DFT results

Crystal & Symmetry & Case & expt. & Functional & Volume per atom [Å3/atom] \\
\hline
Cd$_2$WO$_4$F$_2$ & #42 & - & - & r²SCAN+rVV10 & 13.6 \\
TlSbO$_3$ & #227 & - & TlSbO3 (P6322): volume 17.40 Å³/atom (diffraction) & r²SCAN+rVV10 & 14.8 \\
chalcopyrite CuGaS$_2$ & #122 & - & volume 18.72 Å³/atom (diffraction) & HSE06 & 18.9 \\
LiMg$_2$Zn$_2$P$_3$ & #8 & - & - & r2SCAN & 18.6 \\
Na$_3$BP$_2$ & #14 & - & volume 23.12 Å³/atom (diffraction) & r²SCAN+rVV10 & 22.3 \\
Sr$_3$Au$_4$ & #148 & - & - & PBEsol & 25.8 \\
BaLa2BeO5 & I4/mcm & - & BaLa2BeO5 (P21/c): volume 14.01 Å³/atom (diffraction) & r2SCAN & 14.0 \\
Th$_7$In$_9$ & #38 & - & - & r2SCAN & 28.3 \\
TlAuS$_2$ & #122 & - & - & r2SCAN & 25.5 \\
AuNSr2 & Cmcm, no. 63 & - & volume 23.61 Å³/atom (diffraction) & r2SCAN & 23.5 \\
BAsO$_3$ & #161 & - & - & r2SCAN & 13.8 \\
RbNbWO$_6$ & #19 & no spin & - & r2SCAN & 15.6 \\
LiTiIr2 & Fm-3m & - & - & r2SCAN & 13.5 \\
RbCaF3 & Pm-3m & - & volume 17.56 Å³/atom (diffraction) & r2SCAN & 17.6 \\
Ba2O(O2) & P4mm & - & - & r2SCAN & 19.4 \\
SrCl$_2$ & #129 & - & SrCl2 (Fm-3m): volume 28.30 Å³/atom (diffraction) & HSE06 & 27.3 \\